## TlAuNAs (R3m), at a pressure of 3 GPa
DFT (PBEsol) results
mean atomic volume: 19.5 Å^3/atom

## R8 Ge (R-3)
Tersoff (force field) results
remark: doubtful: it relaxed to a cell whose proportions differ from the given one's by over 8%
mean atomic volume: 20.7 Å^3/atom
measured: Ge (Fd-3m): volume = 22.63 Å³/atom (diffraction)

## HfSiO4 (I-4m2)
MACE-MPA-0 (machine-learned potential) results
mean atomic volume: 11.5 Å^3/atom
measured: HfSiO4 (I41/amd): volume = 10.73 Å³/atom (diffraction)

## PbTiO3 (I4/mcm)
DFT (PBE) results
mean atomic volume: 12.5 Å^3/atom
measured: PbTiO3 (P4mm): volume = 12.67 Å³/atom (158 K, diffraction)

## Pb2Cd2SnTe5 (R3m), (0001) in-plane biaxial strain of +1.5%
PET-OMat-S (machine-learned potential) results
mean atomic volume: 32.7 Å^3/atom

## TaCu (R-3m), (0001) in-plane biaxial strain of +1.5%
DFT (PBEsol) results
mean atomic volume: 15.4 Å^3/atom

## MnNiF4 (Cmmm), -0.8% uniaxial strain along [100]
DFT (PBEsol) results
mean atomic volume: 11.8 Å^3/atom

## ScGe2SbSe5 (P3m1)
DFT-LDA results
mean atomic volume: 22.6 Å^3/atom

## TiSnO4 (Cmmm)
rigid-ion Morse (force field) results
mean atomic volume: 11.2 Å^3/atom

## PdMn (P4/mmm)
r2SCAN meta-GGA results
mean atomic volume: 14.9 Å^3/atom
measured: volume = 14.84 Å³/atom (diffraction)

## In2GaP3 (I-4m2)
r2SCAN meta-GGA results
mean atomic volume: 23.8 Å^3/atom

## ScInTe2H2 (Pmm2)
SevenNet-l3i5 (machine-learned potential) results
remark: doubtful: it relaxed to a cell whose proportions differ from the given one's by over 8%
mean atomic volume: 19.9 Å^3/atom

## W4SeTe7 (Pm), +4.5% biaxial strain in the (001) plane
r2SCAN+D3(BJ) results
mean atomic volume: 26.3 Å^3/atom

## PbZrNAs (P3m1)
rev-vdW-DF2 results
mean atomic volume: 22.4 Å^3/atom

## Se (Pm-3m)
PBE+D3 results
mean atomic volume: 22.3 Å^3/atom
measured: Se (P21/c): volume = 29.81 Å³/atom (299 K, diffraction)

## ordered ZnSe0.4Te0.6 (I-4m2), -1.5% axial strain in the [001] direction
PET-OMat-S+D3(BJ) (machine-learned potential) results
mean atomic volume: 25.8 Å^3/atom